DFT results

With DFT-PBEsol, we obtain for ZrPt2Ga in P63/mmc a formation enthalpy of -1.02 eV/atom. Calculations on Pb5CdSe3Te3 in P3m1 with PBEsol0 yield a calculated E_g of 1.36 eV. With DFT-HSE06, we obtain for OsScNaH6 in F-43m a calculated E_g of 4.02 eV. Calculations on Mg4CdS4Se in I-4m2 with DFT-PBEsol yield a formation enthalpy of -1.22 eV/atom. With DFT-PBEsol, we obtain for CsRb2Ir3Te6 in Cm a lowest q = 0 optical phonon frequency ν_opt (minus sign if imaginary) of 52.25 cm⁻¹. Calculations on NaZnSeH in R-3m with DFT-r2SCAN yield a formation enthalpy of -0.71 eV/atom. With HSEsol+SOC, we obtain for NaGeSb in P63mc (+2% biaxial strain in the (0001) plane, other dimensions held) a calculated direct band gap of 0.554 eV, an E(ε) − E(0) of 6.533 meV atom⁻¹ and an avg. in-plane stress (+ = tension) of 1.830 GPa. Calculations on Sr2CdO3 in I4/mmm with DFT-PBEsol yield a bulk elastic modulus of 100 GPa. Calculations on Sn2SiGe in Imm2 with DFT-PBEsol yield a volume per atom of 27.7 A^3/atom. Calculations on GaAlIn4P2As4 in Cm (biaxially strained by -1.5% in the (001) plane) with DFT-PBEsol yield an E(ε) − E(0) of 4.975 meV atom⁻¹ and an avg. in-plane stress (+ = tension) of -2.133 GPa. With DFT-PBEsol, we obtain for PbAg2BeS4 in I-4 (remark: without LO-TO splitting) a highest phonon wavenumber at q = 0 (without LO–TO splitting) of 521 cm⁻¹. Calculations on In7N2P4As in R3m (-2.25% [11-20] uniaxial strain, lateral dimensions fixed) with DFT-r2SCAN (remark: without LO-TO splitting) yield a highest phonon wavenumber at q = 0 (without LO–TO splitting) of 524 cm⁻¹. With DFT-HSE06, we obtain for VTi2SiC4 in P3m1 an electronic DOS in a window of about ±0.2 eV centered on the Fermi energy of 0.198 states/eV per atom. Calculations on In3Mg in Pm-3m with DFT-r2SCAN yield a unit-cell parameter a of 4.593 Å, a ρ of 6.319 g cm⁻³ and a mean NN distance of 3.248 Å. Experiment gives it a = 4.6 Å (L1_2 (AuCu3 type)). Calculations on In2NBi in P4/nmm with DFT-PBEsol yield a volume per atom of 21.5 A^3/atom. With DFT-PBEsol, we obtain for Be4Si3CN8 in C2 a lowest q = 0 optical phonon frequency ν_opt (minus sign if imaginary) of 189.9 cm⁻¹, a direction-averaged optical dielectric constant of 4.602 and a static refractive index n(0) averaged over directions of 2.145. With DFT-PBEsol, we obtain for SrAgBi in I41md (at 4 GPa) an electronic DOS in a window of about ±0.2 eV centered on the Fermi energy of 0.377 states/eV per atom. With DFT-PBEsol, we obtain for SnIn2Sb in R3m a Debye temperature Θ_D from the average sound velocity of 135.5 K. With PET-OMat-S (machine-learned potential), we obtain for CdN6 in C2 a formation enthalpy of 0.36 eV/atom. Measurements on CdN6 (Pbca) find a formation enthalpy of 107.8 kcal/mol, or 0.6678 eV/atom (298 K). With DFT-r2SCAN, we obtain for zinc blende magnesium telluride a bulk elastic modulus of 38 GPa. With DFT (LDA), we obtain for CuHf2H2 in I4/mmm a formation enthalpy of -0.45 eV/atom. Calculations on MoNbVP3 in R3 (biaxially strained by +1.6% in the (0001) plane) with DFT-PBEsol yield a volume per atom of 14.5 A^3/atom. Calculations on zinc hexafluorostannate in R-3 with DFT-r2SCAN yield a volume per atom of 13.3 A^3/atom. As measured, ZnSnF6 (R-3) has a volume of 13.55 Å³/atom (diffraction). Calculations on Ag4SiGeSe5S in Cm with vdW-DF3-opt1 (remark: doubtful: it includes the strain energy of another functional's geometry) yield an enthalpy of mixing ΔH_mix from the Cm end members Ag4SiGeSe6 and Ag4SiGeS6 of 10.53 meV atom⁻¹.